Calculated properties

| formula | space group | system | theory | remark | result | experimental value |
|---|---|---|---|---|---|---|
| Al2 As3 Ga1 In3 Sb3 | Cm | - | r²SCAN | - | DOS within ~0.4 eV of EF 0.051 states/eV per atom | - |
| Ge2 Sb1 Te5 Y1 | P3m1 | Zn on the Sb site, 1 out of 4 | rev-vdW-DF2 | doubtful | substitutional energy 0.15 eV | - |
| manganese monosulfide | R-3m | neutral H interstitial, 28-atom simulation cell | PBE | - | total spin moment ms of the cell 1 μ_B; maximum atom-resolved spin moment 4.075 μ_B | - |
| rutile iridium(IV) oxide | - | neutral O monovacancy, 24-atom supercell, O-rich conditions | PBEsol | - | ΔEf 3.59 eV | - |
| calcium subnitride | R-3m | (11-20) facet, slab thickness = 8.9 Å | r²SCAN | - | E_vac − EF 2.27 eV | Ca2N (R-3m): work function 3.5 eV (photoemission) |
| 1T-SnSe2 | P-3m1 | sheet, 1 layer | LDA | - | electron affinity χ 5.47 eV | SnSe2 (P-3m1): electron affinity 5.18 eV (n-type) |
| ordered CoNiSi3.5Ge0.5 | Fmm2 | Cu on the Si site (site 1 of 5), 1 out of 14 | PBEsol | doubtful: it includes the strain energy of another functional's geometry | substitutional energy 1.22 eV | - |
| ordered Mg0.5Zn0.5Se | P3m1 | (11-20) facet, slab thickness = 10.4 Å | PBE0@PBE | - | calculated VBM–CBM gap 3.96 eV | - |
| ordered Hf0.5Ti0.5O2 | C2 | (100) facet, slab thickness = 9.7 Å | MACE-MPA-0+D3(BJ) (machine-learned potential) | - | surface energy σ 1.21 J/m2 | - |
| NbB2 | - | (11-20) film, about 9 Å thick | PBEsol | - | DOS within ~0.2 eV of EF 0.315 states/eV per atom | - |
| ordered Ti0.5Zr0.5Ge0.5Si1.5 | C222 | - | r²SCAN | - | DOS within ~0.4 eV of EF 0.330 states/eV per atom | - |
| ordered AlP0.25As0.5Sb0.25 | Cm | - | PBEsol | - | minimum distance between any two atoms 2.377 Å | - |
| Si4 V1 W1 | Cmmm | (100) facet, slab thickness = 11.2 Å | LDA | - | DOS within ~0.2 eV of EF 0.671 states/eV per atom | - |
| MgCd3O4 | Pm-3m | - | PBE | - | calculated VBM–CBM gap 0.00 eV | - |
| wurtzite ZnS | P63mc | (11-20) surface, 3.8 Å film | PBEsol | - | electron affinity χ 3.13 eV | ZnS (cubic, F-43m): electron affinity 3.9 eV (298 K) |
| Br2 Cd1 P2 Y2 | R3m | Se on the Br site (3-fold site), 12.5% Se substitution | r²SCAN | - | calculated energy gap between occupied and unoccupied states 0.000 eV | - |
| N2 Sc1 Y1 | P4/nmm | - | r²SCAN | - | a 3.349 Å; c-axis lattice parameter 9.393 Å; volumetric mass density 5.101 g cm⁻³; mean nearest-neighbor separation 2.256 Å; minimum distance between any two atoms 2.170 Å | - |
| beta-cobalt metal | - | - | PBE | - | net magnetization 1.62 μB/atom | saturation moment per atom 1.7 μB (close-packed cubic) |
| Al5 Mo1 | P6_322 | (10-10) facet, slab thickness = 8.5 Å | PBE | - | surface energy σ 1.91 J/m2 | - |
| Al2 Nb1 Ru4 Ti1 | R-3m | Sn on the Al site, 1 out of 8 | r2SCAN+D3(BJ)+SOC | doubtful | DOS within ~0.4 eV of EF 0.363 states/eV per atom | - |
| Pd1 Pt1 Si1 | I-4m2 | neutral Pt on the Si site, 24-atom simulation cell | PBE | - | DOS within ~0.4 eV of EF 0.416 states/eV per atom | - |
| Al1 O4 Sc1 Zn1 | R3m | (11-20) facet, slab thickness = 4.9 Å | HSEsol | - | calculated VBM–CBM gap 4.04 eV | - |
| ordered In0.25Al0.75As0.25P0.25Sb0.5 | Pmm2 | S on the As site, 1 out of 4 | PET-MAD-S 1.6 (machine-learned potential) | - | substitutional energy -0.22 eV | - |
| bismuth oxyselenide | I4/mmm | (101) facet, slab thickness = 11.1 Å | LDA | doubtful: it includes the strain energy of another functional's geometry | surface energy σ 0.63 J/m2 | - |